Calculated properties

[GGA-PBE] B2 NiAl in Pm-3m: bulk modulus B0 = 160 GPa [measured: bulk modulus = 158 GPa]
[SevenNet-l3i5 (machine-learned potential)] iridium nickel silicide IrNi₂Si₆ in I4/mmm: bulk modulus B0 = 166 GPa
[MACE-MPA-0 (machine-learned potential)] Ti₄Hf₄CN₇ in Amm2: bulk modulus B0 = 263 GPa
[GGA-PBE] C15 CaAl2 in Fd-3m: bulk modulus B0 = 57 GPa [measured: bulk modulus = 47 GPa]
[SevenNet-0 (machine-learned potential)] Er-Hg-Sn compound ErHgSn in F4̄3m: bulk modulus B0 = 62 GPa
[MACE-MPA-0 (machine-learned potential)] purple plague (gold dialuminide) in Fm3̄m: bulk modulus B0 = 107 GPa
[SevenNet-l3i5 (machine-learned potential)] zirconium(III) nitride in Fm3̄m, same cell size and shape as TiN: bulk modulus B0 = 716 GPa [measured: unstrained ZrN (cubic rocksalt, Fm-3m): bulk modulus = 249 GPa]
[GGA-PBE] sodium strontium indium phosphide NaSrIn₃P₄ in P4̄3m: bulk modulus B0 = 44 GPa
[GGA-PBEsol] silver sodium oxide AgNaO in P4/mmm: bulk modulus B0 = 63 GPa
[GGA-PBEsol] PbSnTe2 in R-3m: bulk modulus B0 = 46 GPa
[PET-OMat-S (machine-learned potential)] gold: bulk modulus B0 = 132 GPa [measured: bulk modulus = 169 GPa (298 K)]
[PET-MAD-S 1.6+D3(BJ) (machine-learned potential)] PTaF₈ in Cmmm: bulk modulus B0 = 14 GPa
[LDA] GaInSb2 in P3m1: bulk modulus B0 = 50 GPa
[PET-OMat-S (machine-learned potential)] potassium tantalum bismuth oxide K₂TaBiO₆ in P4/mmm: bulk modulus B0 = 116 GPa
[PET-OMAD-S (machine-learned potential)] TaSi5C6 in P3m1: bulk modulus B0 = 209 GPa
[GGA-PBEsol] fluorite-type PtGa₂: bulk modulus B0 = 130 GPa